## potassium trifluoromanganate (KMnF3) (P4/mmm), in the KFeF3 lattice
DFT-PBEsol results
remark: doubtful
largest spin moment on one atom: 4.042 μB
measured: KMnF3 (Pnma): ordered moment 4.8 μB (for Mn, give or take 0.2, at 10 K, by neutron diffraction, on a powder)

## vacancy-ordered double perovskite caesium hexachloromolybdate(IV) (Fm-3m)
DFT-HSE06 results
largest spin moment on one atom: 1.805 μB

## Sr2TiCoO6 (P4/mmm)
DFT-PBEsol results
remark: doubtful: the k-mesh, or the interpolation on it, may be too coarse
largest spin moment on one atom: 1.187 μB

## MnNiF4 (Cmmm), (001) biaxial strain, ε∥ = +2%, ε⊥ = 0
DFT-PBEsol results
largest spin moment on one atom: 4.445 μB
energy relative to the unstrained cell: 5.200 meV/atom
mean in-plane stress, positive in tension: 4.156 GPa

## RuNbO4 (Cmmm)
HSEsol results
largest spin moment on one atom: 0.725 μB

## TiFeO3 (R3c)
TPSS results
largest spin moment on one atom: 3.444 μB
measured: TiFeO3 (R-3): ordered moment 4 μB (for Fe, approximate, neutron diffraction)

## LaAs2FeO6 (R3m)
DFT-HSE06 results
largest spin moment on one atom: 4.207 μB

## Li2FeMn3O8 (R3m)
vdW-DF-cx results
largest spin moment on one atom: 3.606 μB

## LiNi6O6F (I4/mmm)
PBE+U results
largest spin moment on one atom: 1.750 μB

## K3Mn2FeO6 (P-1)
DFT-r2SCAN results
largest spin moment on one atom: 4.000 μB

## Gd2Mn12As7 (P-6)
PBE+U results
largest spin moment on one atom: 6.970 μB

## Ca2NiWO6 (Fm-3m)
WC+U results
largest spin moment on one atom: 1.741 μB
measured: Ca2NiWO6 (P21/c): ordered moment 1.94 μB (for Ni, 10 K, neutron powder diffraction)

## ScCrB2 (P63/mmc)
DFT-PBE results
largest spin moment on one atom: 0.000 μB

## Fe3SeO6 (R3), in the Fe3SO6 lattice
DFT-r2SCAN results
largest spin moment on one atom: 3.898 μB

## lithium nickel vanadate (LiNiVO4) (Imma)
PBE+U results
largest spin moment on one atom: 1.770 μB

## BaSrLaRuO6 (R3), (0001) plane strained biaxially by -4.5%
HSE06@PBE results
largest spin moment on one atom: 1.990 μB

## LaCo3NiB (P6/mmm)
DFT-PBE results
largest spin moment on one atom: 0.650 μB

## Sr2CrSnO6 (Fm-3m)
DFT-HSE06 results
largest spin moment on one atom: 2.218 μB

## AgNiTiO4 (Imma)
DFT-r2SCAN results
largest spin moment on one atom: 1.410 μB

## K3NaCrCl6 (R-3m)
DFT-HSE06 results
largest spin moment on one atom: 3.756 μB

## corundum divanadium trioxide, [0001] axis strained uniaxially by +2.4%
r²SCAN+rVV10 results
largest spin moment on one atom: 1.008 μB
measured: unstrained V2O3 (R-3c): ordered moment 1.2 μB (for V)

## Cs2FeAsI (Ima2)
DFT (LDA) results
largest spin moment on one atom: 1.855 μB

## Ba2MnHgS4 (P4/mmm), +3% shear strain between [100] and [001]
DFT-HSE06 results
largest spin moment on one atom: 4.213 μB

## Ca3MnRhO6 (C2/c)
PBE+U results
largest spin moment on one atom: 3.950 μB